Task: estimate the HSE06 hybrid DFT result for BiSeO [I4/mmm] (at 2 GPa).
Answer: calculated minimum direct band gap 1.320 eV

Task: estimate the r2SCAN meta-GGA result for GaAl6BN8 [P-4m2] (-1% biaxial strain in the (001) plane).
Answer: calculated minimum direct band gap 3.821 eV

As measured, unstrained MgCu2SiS4 (Pmn21) has a band gap of 3.2 eV (powder, UV/Vis/NIR diffuse reflectance).
Q: What does r²SCAN0 give for wurtz-stannite MgCu2SiS4 (+0.5% isotropic strain within the (001) plane)?
A: The calculated minimum direct band gap is 4.052 eV.

Q: What does DD-RSH-CAM give for HfSn2GeO8 [Cmmm]?
A: The calculated minimum direct band gap is 4.875 eV.